{"formula": "Ba2 Bi2 O5", "sg": "P21/c", "xc": "r²SCAN", "volume [Å³ per atom]": 18.9}
{"formula": "SrPd2P2", "sg": "I4/mmm", "experiment": "volume 17.48 Å³/atom (diffraction)", "xc": "r²SCAN", "volume [Å³ per atom]": 17.6}
{"formula": "cubic antiperovskite La3AlN", "xc": "r²SCAN+rVV10", "volume [Å³ per atom]": 26.2}
{"formula": "TiVAl2", "sg": "P4/mmm", "xc": "r²SCAN", "volume [Å³ per atom]": 15.4}
{"formula": "rosiaite-type calcium metaantimonate", "experiment": "volume 13.27 Å³/atom (294 K, diffraction)", "xc": "HSE06", "volume [Å³ per atom]": 13.4}
{"formula": "MgRh2", "sg": "Pnma", "xc": "r²SCAN+rVV10", "volume [Å³ per atom]": 14.4}
{"formula": "Sc4Bi3Se", "sg": "Cmmm", "xc": "r²SCAN+rVV10", "volume [Å³ per atom]": 25.1}
{"formula": "P1 S2", "sg": "P21", "xc": "r²SCAN+rVV10", "volume [Å³ per atom]": 22.2}
{"formula": "NaGeSbTe3", "sg": "P3m1", "xc": "r²SCAN", "volume [Å³ per atom]": 30.2}
{"formula": "Pt4Cu3Ga", "sg": "Pmmm", "xc": "r²SCAN", "volume [Å³ per atom]": 13.7}
{"formula": "Nb2 Ni1 O10 Se2", "sg": "P-1", "xc": "r²SCAN+U", "volume [Å³ per atom]": 13.1}
{"formula": "Ga3 K1 Mg5", "sg": "Cmcm", "xc": "r²SCAN", "volume [Å³ per atom]": 24.9}
{"formula": "Al3 Hf2 Mo1", "sg": "Cmcm", "xc": "r²SCAN", "volume [Å³ per atom]": 17.4}
{"formula": "ScTaN2", "sg": "R-3m", "xc": "r²SCAN", "volume [Å³ per atom]": 10.8}
{"formula": "Mg1 Sb4 Se7", "sg": "P-3m1", "xc": "r²SCAN+rVV10", "volume [Å³ per atom]": 26.2}
{"formula": "K1 Se4 Ta2", "sg": "Pm", "xc": "r²SCAN+rVV10", "volume [Å³ per atom]": 25.4}
{"formula": "Cu1 Ga1 Hg2 S4", "sg": "I-42m", "xc": "HSE06", "volume [Å³ per atom]": 22.3}
{"formula": "Co4 La3 Si4", "sg": "I-43m", "xc": "r²SCAN", "volume [Å³ per atom]": 17.8}
{"formula": "Al1 Na1 Zn1", "sg": "Pnma", "xc": "r²SCAN", "volume [Å³ per atom]": 20.0}
{"formula": "Cu1 K1 Mg3 O12 V3", "sg": "C2/c", "xc": "r²SCAN+U", "volume [Å³ per atom]": 12.3}
{"formula": "HfZrP", "sg": "Pnma", "xc": "r²SCAN", "volume [Å³ per atom]": 18.4}
{"formula": "Cd1 Pt2 Zn1", "sg": "P4/mmm", "experiment": "volume 15.22 Å³/atom (diffraction)", "xc": "r²SCAN", "volume [Å³ per atom]": 15.6}
{"formula": "tetragonal diplatinum silicide", "experiment": "volume 15.49 Å³/atom (diffraction)", "xc": "r²SCAN", "volume [Å³ per atom]": 15.4}
{"formula": "La1 O2 Rb1", "sg": "R-3m", "experiment": "volume 19.82 Å³/atom (diffraction)", "xc": "r²SCANh", "volume [Å³ per atom]": 19.7}